Compound, Space group, System, measured, Functional, Result
tetragonal BeNaP, "P4/nmm, #129", -, -, TASK, calculated excess of the least direct gap over the band gap in TASK 0.08 eV
rhombohedral GaSeSi, "R-3m, #166", (0001) face, -, r2SCAN+D4, surface energy 0.1 J/m²
Y6Bi2O7, P-4m2, -, -, r2SCAN, width of the clear window above the lowest plasmon 0.77 eV; width of the hyperbolic range of photon energy 1.78 eV; chroma C* 48; lightness L* 50; redness a* 47; yellowness b* 10
cubic SnO (tin(II) oxide), "P2_13, #198", -, "SnO (P4/nmm): bulk modulus = 35 GPa (powder, energy-dispersive X-ray diffraction under pressure)", r2SCAN, bulk modulus 42 GPa
tetragonal Br4H4IIn4N, "P-4, #81", -, -, r2SCAN+rVV10, volume 23 Å³ per atom
cubic cesium cadmium tribromide, -, -, "CsCdBr3 (hexagonal, P63/mmc): density = 4.77 g/cm³", r2SCAN+rVV10, density 4.86 g/cm³; energy above competing phases 18 meV/atom; cohesive energy 2.79 eV/atom
monoclinic Pt2Sb2SnTe, "P2_1, #4", -, -, HSE06, calculated band gap 0.1 eV
orthorhombic AgHfO4Sc, "Pnma, #62", -, -, r2SCAN, energy of formation -3.0 eV per atom
Y2Sc2Te3Se2S2, P2/m, -, -, r2SCAN, lattice thermal conductivity along a at 300 K by the Boltzmann equation in r2SCAN 3.21 W/(m K); lattice thermal conductivity along b at 300 K by the Boltzmann equation in r2SCAN 3.68 W/(m K); lattice thermal conductivity along c at 300 K by the Boltzmann equation in r2SCAN 1.10 W/(m K); free path beyond which half of the heat is carried at 300 K by the Boltzmann equation in r2SCAN 14.4 nm; mean lattice thermal conductivity with one isotope of each element at 300 K by the Boltzmann equation in r2SCAN 2.67 W/(m K); share of the heat-carrying phonons' scattering that is by four-phonon collisions at 300 K by the Boltzmann equation in r2SCAN 15.1 %
orthorhombic Bi2S2Se, "Pnma, #62", -, -, r2SCAN+rVV10, energy of formation -0.4 eV per atom
hexagonal RbS2Ta, "P6_3/mmc, #194", (0001) face, -, r2SCAN, surface energy 0.3 J/m²
orthorhombic As4Li6NiW, "I222, #23", -, -, a fit to the RPA's screening (on r2SCAN's bands), inverse range of the screening 1.18 Å⁻¹